We ran r2SCAN+rVV10 on Mg2GeTe4(001) in #82 and found that its surface energy is 0.45 J/m².
When Ba4GeP4 in #218 is calculated with HSE, the calculated least direct gap is 1.70 eV and the calculated band gap with spin-orbit coupling is 1.67 eV.
When Li2NdCuOSeS in Pmmn is calculated with r2SCAN+rVV10, the energy of formation is -1.87 eV per atom.
We ran G0W0 from r2SCAN on CsTaWN4 in #166 and found that its calculated band gap by G0W0 is 3.08 eV.
We ran r2SCAN+rVV10 on Sr4SiTeS in #24 and found that its net moment is 0.00 μB per atom.
When AgAl27Sn14Te14 in #1 (gap: own, wavelength: 1310, thickness: 500) is calculated with r2SCAN with independent particles and HSEsol's gap, the spread of the onset of absorption between polarisations is 0.05 eV, the absorption coefficient at 1310 nm is 1.90 per μm, the limiting solar efficiency of a film 500 nm thick is 23.3 % and the electronic permittivity by independent particles is 11.72.
We ran r2SCAN+rVV10, against HSE06's band edges on an interstitial hydrogen atom in Cu2SiTe2Se in #36 and found that its defect's donor level, below the conduction-band bottom is 0.85 eV, its defect's acceptor level, above the valence-band top is 0.16 eV, its defect's deepest level, from the nearer band edge is 0.16 eV and its formation energy of interstitial H⁺ at the valence-band top is 1.33 eV.
We ran r²SCAN on Sn3SiO5 in #4 and found that its volume is 15.9 Å³ per atom.
When Cu3AsS4 in Pmn21 is calculated with r²SCAN, the volume is 18.1 Å³ per atom. Experimentally, it has a volume of 18.46 Å³/atom (diffraction).
We ran r2SCAN+U on Cs4VMo3(SO4)8 in P-3 and found that its density is 3.59 g/cm³ and its energy above competing phases is 1 meV/atom.
We ran r2SCAN+rVV10 on Cs2Be17NiHf18SnTe17 in C2 and found that its net moment is 0.00 μB per atom.
When HfTiTaC2N in #186 is calculated with r²SCAN, the shear modulus is 204 GPa and the Young's modulus is 494 GPa.
When an indium atom occupying a tin lattice site in Sc2Sn3Br12 in #11 is calculated with the study of a defect (r2SCAN+rVV10, against HSE06's band edges), the dopant's formation energy in mid-gap is 0.38 eV.
We ran r²SCAN on Rb2Ir3Ge2As in #63 and found that its net moment is 0.00 μB per atom.
We ran r2SCAN+rVV10 on KMg3Ti2Sb3O15 in #147 and found that its energy of formation is -2.48 eV per atom.
When LaMgNF2 in #123 is calculated with r²SCAN, the volume is 12.8 Å³ per atom.